DFT results

AlBGa2P4 (R3m) by GFN1-xTB (tight binding) -> cell volume per atom 19.6 Å^3/atom
AgCu4Zr (F-43m) by OFR2 -> cell volume per atom 13.7 Å^3/atom
Nb2PdTi3 (P4/mmm) by MACE-MPA-0 (machine-learned potential) -> cell volume per atom 17.0 Å^3/atom
Ge2N8PbSi3 (R-3m) by LDA -> cell volume per atom 9.7 Å^3/atom
L12 Co3Pt by LDA -> cell volume per atom 11.4 Å^3/atom
germanium, at 3 GPa by GFN1-xTB (tight binding) -> cell volume per atom 23.5 Å^3/atom; vs expt.: Ge (Fd-3m) at ambient pressure: volume = 22.63 Å³/atom (diffraction)
zinc chloride (P42/nmc) by rVV10 -> cell volume per atom 24.1 Å^3/atom; vs expt.: ZnCl2 (P21/c): volume = 25.33 Å³/atom (diffraction)
Cu5Zn (P4/mmm) by HSE -> cell volume per atom 12.3 Å^3/atom
CdSe3Zn2 (P3m1) by PET-OMat-S+D3(BJ) (machine-learned potential) -> cell volume per atom 24.6 Å^3/atom
strontium peroxide (Cmcm), -2% uniaxial strain along [100] by GGA-PBEsol -> cell volume per atom 17.0 Å^3/atom; vs expt.: unstrained SrO2 (I4/mmm): volume = 13.76 Å³/atom (diffraction)
ordered MgSiP0.5Sb0.5As (C2), -3% biaxial strain in the (001) plane by r²SCAN -> cell volume per atom 23.3 Å^3/atom
FeLa2O6Zn (R-3), at 5 GPa by GGA-PBEsol -> cell volume per atom 11.1 Å^3/atom
CrMoPt4 (P4/mmm) by HSE -> cell volume per atom 14.4 Å^3/atom
calcium nitride fluoride (R-3m) by GGA-PBEsol -> cell volume per atom 15.1 Å^3/atom
CsRbSe (F-43m) by LDA -> cell volume per atom 42.2 Å^3/atom
Ni3W (R-3m) by r²SCAN -> cell volume per atom 11.8 Å^3/atom